First-principles data

ordered Sc0.5In0.5N (No. 187), uniaxially strained by +3.6% along [0001] | r2SCANh | theoretical direct band gap 1.584 eV
ScGaAl2N4 (Cm), +1.6% biaxial strain in the (010) plane | DFT (PBEsol) | atomic volume 12.0 A^3/atom
15R-CSi, (0001) in-plane biaxial strain of +1% | GFN1-xTB (tight binding) | average electron effective mass 0.56 m_0; vs experiment: unstrained CSi (15R, R3m): electron mass 1 m_e
tausonite (O3SrTi) | DFT-LDA | atomic volume 11.5 A^3/atom; vs experiment: volume 11.91 Å³/atom (diffraction)